| formula | space group | case | functional | remark | result | expt. |
|---|---|---|---|---|---|---|
| Al2O3 | C2/m | on the lattice of Ga2O3 | PBEsol | - | calculated smallest direct gap 3.464 eV | unstrained Al2O3 (α, R-3c): band gap = 8.8 eV (direct) |
| cubic SbNa3 | - | - | SCAN | - | formation energy -0.49 eV/atom | SbNa3 (P63/mmc): formation enthalpy = -219.5 kJ/mol (298 K) |
| 2H-AgGaO2 | - | - | PBE | without LO-TO splitting | highest zone-center phonon frequency 652 cm-1 | AgGaO2 (3-layer polytype, R-3m): highest zone-centre phonon = 674 cm⁻¹ (powder, Raman) |
| BiSbSeTe2 | R3m, rhombohedral | - | HSE06@PBE | doubtful: the gap is so narrow that the bands may be crossed or inverted | calculated band gap 0.03 eV | - |
| beta-Ga2O3 | - | - | PBEsol | - | lattice constant a 12.28 Å; lattice constant b 3.050 Å; lattice constant c 5.814 Å; density 5.885 g/cm³; mean distance to the nearest neighbour 1.868 Å; β of the conventional cell 103.7 ° | a = 12.214, b = 3.037, c = 5.798 Å (beta (monoclinic), on the paper's own axes), density = 5.88 g/cm³ (β, X-ray density) |
| In5N2P3 | Cm, monoclinic | (11-20) plane strained biaxially by -3%, remaining dimensions unchanged | BLYP | - | density of states within about 0.2 eV of the Fermi level 0.074 states/eV per atom | - |
| SnGeSe2 | - | 2D slab | MACE-MPA-0 (machine-learned potential) | doubtful: it includes the strain energy of another functional's geometry | formation energy -0.31 eV/atom | - |
| Cd4SSeTe2 | R3m, rhombohedral | +1.5% biaxial strain parallel to (0001) | PET-OMat-S+D3(BJ) (machine-learned potential) | - | energy relative to the unstrained cell 3.139 meV/atom; mean in-plane stress, positive in tension 1.087 GPa | - |
| beta-Ti3Au | - | (001) plane strained biaxially by +2%, remaining dimensions unchanged | r²SCAN | - | density of states within about 0.2 eV of the Fermi level 0.956 states/eV per atom; energy relative to the unstrained cell 12.65 meV/atom; mean in-plane stress, positive in tension 6.402 GPa | - |
| InB3P4 | P-43m | - | PBE | - | density 3.757 g/cm³; mean distance to the nearest neighbour 2.107 Å; lattice constant a 4.930 Å; mean distance from the In site to its 4 nearest neighbours 2.362 Å | - |
| Nd2ZnTiO6 | P4/mmm, tetragonal | - | MACE-MPA-0 (machine-learned potential) | - | volume 12.2 Å³/atom | - |
| GeSi5C6 | P3m1, trigonal | cell parameters taken from SnSi5C6 | PBEsol | - | calculated band gap 1.62 eV | - |
| WSe2 | - | 2D slab, in-plane εxx = εyy = +2% | GFN1-xTB (tight binding) | without LO-TO splitting | highest zone-center phonon frequency 302 cm-1 | - |
| HfNbO4 | P-4m2, tetragonal | - | r²SCAN | - | calculated band gap 0.00 eV | - |
| MoNbSe4 | P-6m2, hexagonal | - | PBEsol | - | density of states within about 0.2 eV of the Fermi level 0.459 states/eV per atom | - |
| GeSc2Te4 | I-4m2, tetragonal | - | B3LYP | - | calculated band gap 1.37 eV | - |